{"formula": "beta-antimony(III,V) oxide", "sg": "C2/c", "experimental value": "SbO2 (Pna21): band gap = 3.26 eV (powder, UV-vis absorption at room temperature)", "xc": "HSE06", "computed minimum direct band gap [eV]": 3.57, "computed E_gap with SO coupling [eV]": 3.50, "computed minimum vertical band gap in the presence of SOC [eV]": 3.57}
{"formula": "CsRb2CdF6", "sg": "P-1", "xc": "HSE06", "computed minimum direct band gap [eV]": 0.42}